First-principles data

BaPbTi2O6 (Amm2), -1.6% uniaxial strain along [001] | MACE-MPA-0 (machine-learned potential) | average volume per atom 13.1 A^3/atom
Lu$_{3}$Mn$_{3}$Ga$_{2}$Si (P-6), nonmagnetic calculation | PBEsol | near-Fermi-level density of states (DOS, window half-width ≈ 0.4 eV) 1.198 states/eV per atom | energy relative to the FM-initialized state 292.0 meV per Mn atom
pyrite-type PtSb2 (Pa-3) | PET-MAD-S 1.6 (machine-learned potential) | frequency of the lowest Γ-point optical mode (negative values denote imaginary frequencies) 68.37 cm⁻¹
Ir$_{6}$Pt (R-3m), +1% strain along [0001], no Poisson relaxation | PET-OMat-S (machine-learned potential) | E(ε) − E(0) 2.531 meV/atom | uniaxial normal stress (compression negative) 5.487 GPa
TmMnSi (Pnma) | PBE | unit cell dimension a 6.853 Å | unit-cell edge length b 4.058 Å | c lattice constant 7.657 Å
Cr2O3 (R-3c), -2.25% uniaxial strain along [0001], other dimensions held | LDA | maximum site-projected spin moment 2.654 Bohr magnetons [measured: unstrained Cr2O3 (R-3c): ordered moment = 2.8 μB (for Cr, 4.2 K)]
NaCl-type rubidium iodide, under 1.5 GPa | PBE | average volume per atom 46.9 A^3/atom [measured: RbI (Fm-3m) at ambient pressure: volume = 49.21 Å³/atom (diffraction)]
orthorhombic lanthanum scandium oxide (Pnma) | PBEsol | unit cell dimension a 5.764 Å | unit-cell edge length b 8.039 Å | c lattice constant 5.639 Å | density ρ 5.894 g/cm^3 | average nearest-neighbor distance 2.144 Å | min. O–1NN distance 2.085 Å [measured: a = 5.794, b = 8.095, c = 5.678 Å (295 K, on the paper's own axes), density = 5.786 g/cm³ (perovskite, from unit-cell volume)]
Cd$_{4}$TeS$_{3}$ (P-43m), uniaxial strain ε = +1.6% along [111] | PBEsol | frequency of the lowest Γ-point optical mode (negative values denote imaginary frequencies) 46.03 cm⁻¹
TaNbP4 (Cm), +1.2% uniaxial strain along [100] | PET-MAD-S 1.6 (machine-learned potential) | E(ε) − E(0) 1.871 meV/atom | uniaxial normal stress (compression negative) 3.005 GPa
Hf$_{4}$Co$_{7}$Ge$_{6}$ (Im-3m), +0.75% biaxial strain parallel to (110) | PET-OMat-S (machine-learned potential) | E(ε) − E(0) 1.728 meV/atom | mean in-plane normal stress in the tension-positive convention 2.567 GPa
Mn3CuN (P-4m2) | PBEsol | total magnetic moment per atom 0.00 μB per atom